First-principles data

TaS2 in P-6m2
functional: rev-vdW-DF2
mean atomic volume: 19.2 Å³/atom
experiment: TaS2 (Fmm2): volume = 35.06 Å³/atom (diffraction)

CsBr2F in P4/mmm
functional: HSE06+D3
net magnetic moment μ: 0.00 μB/atom